Calculated properties

CuBS2 (space group I-42d) (+1.5% uniaxial strain along [001]) was studied in AK13, where its theoretical bandgap equals 2.38 eV. Measurements on CuBS2 (I-42d) find an optical gap of 3.61 eV (at an unstated temperature, by diffuse reflectance, on a powder).
Within GGA-PBEsol, Hf4Al (space group I4/m) is found to have a lowest optical phonon frequency at Γ (imaginary shown as negative) of 65.46 1/cm, an e-ph resistivity at 300 K (I ∥ ab) of 88.93 uOhm cm, a ρ_ph(300 K) along c of 72.17 uOhm cm, a λ_e-ph of 0.898 and an electronic mean free path at T = 300 K of 1.680 nm.
Within LDA, ScZrTi2Bi2 (space group I4mm) is found to have a cell volume per atom of 20.7 Å³/atom.
Cd2HgZnTe4 (space group Cm) was studied in M11, where its theoretical bandgap equals 5.34 eV.
RbSnAs (space group P3m1) was studied in r²SCAN, where its cell volume per atom equals 33.9 Å³/atom.
Within PET-OMAD-S (machine-learned potential), half-Heusler HfPtGe (uniaxial strain ∥ [001]: +1.2%) is found to have an energy relative to the unstrained structure of 0.996 meV per atom and an applied uniaxial stress (σ > 0 for tension) of 1.391 GPa.
Within HSE, CsNaMnTe2 (space group I-4m2) is found to have a theoretical bandgap of 2.28 eV.
CdAl2Te2Se2 (space group C2) was studied in r2SCAN-L, where its electron band mass equals 0.22 m_e.
Within HSE, HfNb2VC4 (space group I4/mmm) is found to have a theoretical bandgap of 0.00 eV.
BaSr2PbSb2O (space group I4mm) was studied in GGA-PBEsol (remark: doubtful), where its orientationally averaged electronic relative permittivity ε_r,∞ equals 17.46 and its long-wavelength refractive index n_∞ averaged over polarisation directions equals 4.179.
Al2Ga2N3P (space group Cm) was studied in LDA, where its formation energy from the elements equals -0.88 eV atom⁻¹.
Within LDA, MgWS4 (space group P2/c) (under biaxial strain of -4.5% in the (100) plane) is found to have a lowest optical phonon frequency at Γ (imaginary shown as negative) of -28.84 1/cm.